formula; space group; system; expt.; method; remark; low-frequency dielectric constant
3C-SiC; F-43m; +2% biaxial strain in the (111) plane, other dimensions held; unstrained SiC (3C, F-43m): static permittivity = 9.7 (298 K); GGA-PBEsol; -; 10.6
InAl5As6; P3m1, no. 156; +2.4% shear, axes [1-100] and [11-20]; -; GGA-PBEsol; doubtful; 12.5
delafossite CuAlO2; R-3m, no. 166; -; static permittivity = 9.3 (single crystal, in the basal plane, infrared reflectance and fringe fit); GGA-PBEsol; -; 9.5
rock-salt NaF; Fm-3m; +2% biaxial strain in the (111) plane; unstrained NaF (NaCl structure, Fm-3m): static permittivity = 5.1 (single crystal, 298 K); GGA-PBE; -; 5.9